1. MnCoGa (I4mm): HSE06 hybrid DFT (remark: doubtful) ΔHf -0.29 eV atom⁻¹
2. CoMn (Pnma, no. 62): HSE06 hybrid DFT computed band gap 0.00 eV
3. LiRhS2 (R-3m, no. 166): DFT (PBEsol) wavenumber of the lowest-lying optical phonon at the Brillouin zone centre (negative if imaginary) 138.7 1/cm
4. AsCaRh (P4_2/mmc, no. 131): HSE06 hybrid DFT computed band gap 0.00 eV
5. Cr3Ir (Pm-3m, no. 221): BEEF-vdW elastic stiffness c44 148.9 GPa, Poisson's ratio (Voigt–Reuss–Hill average) 0.325, longitudinal wave velocity of the polycrystalline aggregate 5.988 km/s, polycrystalline transverse sound velocity 3.050 km/s, ΘD (elastic) 437.8 K [measured: Cr3Ir (Pm-3n): Debye temperature = 449 K (calorimetric, specific heat)]
6. Li3PdGa2Al3 (P-62m): r2SCAN-L ΔHf -0.40 eV atom⁻¹
7. BrInSe (P3m1, no. 156): vdW-DF3-opt1 E − E(P63mc) -0.95 meV atom⁻¹
8. Cu4IrNiAl6 (P4mm): HISS computed band gap 0.00 eV